Calculated properties

AlB2N2P (space group Cm, No. 8), uniaxial [001] strain of -0.5% by DFT (LDA) → volume 12 Å³ per atom
ordered Cd0.5Zn0.5O (space group R3m, No. 160) by DFT-PBEsol → volume 14 Å³ per atom
EuCoTl (space group Pnma, No. 62) by PBE+U → volume 24 Å³ per atom
ZnSnO3 (space group P2/c, No. 13) by MACE-MPA-0 (machine-learned potential) → volume 12 Å³ per atom
AgCu4 (space group C2/m), -1% biaxial strain in the (100) plane by DFT-PBEsol → volume 12 Å³ per atom
Ge2CO6 (space group C2, No. 5) by PBE+rVV10L → volume 11 Å³ per atom
HfCrN2 (space group P-6m2, No. 187) by PET-OMat-S (machine-learned potential) → volume 10 Å³ per atom
W2GeSiO8 (space group Imm2, No. 44) by SevenNet-l3i5 (machine-learned potential) → volume 11 Å³ per atom
δ-TiN, +2.4% equibiaxial strain in (111) by GFN1-xTB (tight binding) → volume 9 Å³ per atom; vs measured: unstrained TiN (Fm-3m): volume 9.49 Å³/atom (diffraction)
4H-Ge by vdW-DF-C09 → volume 24 Å³ per atom; vs measured: Ge (Fd-3m): volume 22.63 Å³/atom (298 K, diffraction)
tridymite-type AlPO4 (space group P6_3mc, No. 186), -2.4% equibiaxial strain in (0001) by DFT-PBE → volume 17 Å³ per atom; vs measured: unstrained AlPO4 (P3121): volume 12.89 Å³/atom (diffraction)
CoPtNi2 (space group P4mm, No. 99) by DFT-PBE → volume 12 Å³ per atom
ordered W0.5Mo0.5S2 (space group P-6m2, No. 187), uniaxial [11-20] strain of +1.2% by GFN1-xTB (tight binding) → volume 17 Å³ per atom
CoNi3O6 (space group Pm) by PBE+U → volume 10 Å³ per atom
Zr2PtCu (space group P4/mmm, No. 123) by PET-OMat-S (machine-learned potential) → volume 18 Å³ per atom
CsHgBr3 (space group Amm2), at 0.5 GPa by PBE+D3 (remark: doubtful) → volume 35 Å³ per atom; vs measured: CsHgBr3 (P32) at ambient pressure: volume 37.04 Å³/atom (296 K, diffraction)
HfZrN2 (space group P4/mmm) by revPBE → volume 12 Å³ per atom
HfZr2TiN4 (space group P4mm, No. 99) by DFT-PBE → volume 11 Å³ per atom
Mg2Zn (space group P-6m2, No. 187) by revPBE → volume 20 Å³ per atom
Ge4Si (space group Imma), -3% biaxial strain in the (010) plane by DFT-PBEsol → volume 21 Å³ per atom
ordered Hf0.5Ti0.5O2 (space group Pc, No. 7), -1.6% equibiaxial strain in (001) by DFT-PBEsol → volume 11 Å³ per atom
SiO2 (space group Ama2, No. 40), +1% equibiaxial strain in (100) by Vashishta (force field) → volume 15 Å³ per atom; vs measured: unstrained SiO2 (P3221): volume 12.57 Å³/atom (diffraction)
MnMgC2O6 (space group R-3, No. 148) by PET-OMat-S (machine-learned potential) → volume 10 Å³ per atom
pyrochlore La2Ti2O7 (space group Fd-3m), +1.5% uniaxial strain along [110] by DFT-PBEsol → volume 13 Å³ per atom; vs measured: unstrained La2Ti2O7 (P21): volume 12.65 Å³/atom (diffraction)
SnPbSi6 (space group R3m) by PET-MAD-S 1.6 (machine-learned potential) → volume 24 Å³ per atom
CaZnTi2O6 (space group P4/mmm) by DFT-PBEsol → volume 11 Å³ per atom
NbSi5C3Ge3 (space group P3m1) by DFT-PBE → volume 16 Å³ per atom
NiWMo2 (space group Cmm2, No. 35) by PET-OMAD-S (machine-learned potential) → volume 14 Å³ per atom
CdZnSn2Sb4 (space group Fmm2, No. 42) by DFT-PBE → volume 34 Å³ per atom
Ti7Cu3Al4 (space group P4mm, No. 99), -3% equibiaxial strain in (001) by DFT-PBE → volume 15 Å³ per atom
C15 TaCo2 (space group Fd-3m) by DFT-PBE → volume 13 Å³ per atom; vs measured: volume 12.59 Å³/atom (diffraction)
K2TaNbO6 (space group Fm-3m, No. 225) by DFT-PBEsol → volume 13 Å³ per atom